DFT results

[PET-OMAD-S (machine-learned potential)] Mg4IrCu (I422): formation energy = -0.24 eV per atom
[r2SCAN] Ag2HfSeTe2 (Cmc2_1): formation energy = -0.57 eV per atom
[PBEsol] Ge2SeTe (R-3m): formation energy = -0.16 eV per atom
[GAM] Au3Co2NiO6 (C2/m) (remark: not the ground state; doubtful: it includes the strain energy of another functional's geometry): formation energy = -0.26 eV per atom
[HSE06] SrPb3O4 (I4mm) (remark: doubtful: it includes the strain energy of another functional's geometry): formation energy = -1.43 eV per atom
[LDA] Cd3Ga3Sb3SeS2 (Cm) (remark: doubtful: it includes the strain energy of another functional's geometry): formation energy = -0.37 eV per atom
[PBEsol] Ti3AlC (Pm-3m): formation energy = -0.65 eV per atom
[MACE-MPA-0 (machine-learned potential)] Ge2AlGa3O8 (P1): formation energy = -1.98 eV per atom
[PBEsol] Ca4ZnCdAs4 (Cm): formation energy = -0.97 eV per atom
[PBEsol] InAl3As2Sb2 (Pm): formation energy = -0.21 eV per atom
[rVV10] AgInTe2 (P-4m2): formation energy = -0.21 eV per atom; vs experimental value: AgInTe2 (I-42d): formation enthalpy -115.1 kJ/mol (powder, 298 K, solid-state EMF at 420-489 K)
[r2SCAN] MgZn2Se2Te (P3m1): formation energy = -0.86 eV per atom
[PET-OMat-S (machine-learned potential)] Ba4AsCl5 (Immm): formation energy = -2.34 eV per atom
[LDA] In5P4As (I-4m2): formation energy = -0.21 eV per atom
[r2SCAN] Cd3Sn3Se5Te (P3m1): formation energy = -0.42 eV per atom
[PBEsol] Sr3CaS2O2 (P4/mmm): formation energy = -2.25 eV per atom
[revTPSS] Ag2CaGeCl6 (R3) (remark: doubtful: it includes the strain energy of another functional's geometry): formation energy = -1.09 eV per atom
[HSE06] V6CuPd (Pm-3): formation energy = -0.04 eV per atom
[HSE06] HfMo5Ga2 (P-4m2): formation energy = -0.15 eV per atom
[optPBE-vdW] HfSn3S6Te2 (P3m1): formation energy = -0.62 eV per atom
[r2SCAN] PoTe3Se8 (C2) (remark: doubtful: it includes the strain energy of another functional's geometry): formation energy = -0.01 eV per atom
[r2SCAN+D3(BJ)-ATM] ScNbO4 (C2/m): formation energy = -3.35 eV per atom
[r2SCAN] PbCrF6 (R-3m): formation energy = -2.70 eV per atom
[SevenNet-l3i5 (machine-learned potential)] Rb2LiAlF6 (P-3m1): formation energy = -3.23 eV per atom
[SevenNet-l3i5 (machine-learned potential)] Sn2Ta2O7 (C2/m): formation energy = -2.22 eV per atom
[HSE06] Re2S2SeTe (P3m1) (remark: doubtful: it includes the strain energy of another functional's geometry): formation energy = -0.04 eV per atom
[r2SCAN] CaSc2TiO6 (R-3): formation energy = -3.56 eV per atom
[HSE06] TaCoIr2 (I-4m2): formation energy = -0.31 eV per atom
[PBEsol] RbKMgGeO4 (I-4): formation energy = -2.03 eV per atom
[PET-OMat-S (machine-learned potential)] Ni2AuGa (Cmmm): formation energy = -0.17 eV per atom
[SCAN] CaMg2Au2 (I4/mmm): formation energy = -0.82 eV per atom
[r2SCAN+D3(BJ)] Ti2WNbRu4 (P4/mmm): formation energy = -0.38 eV per atom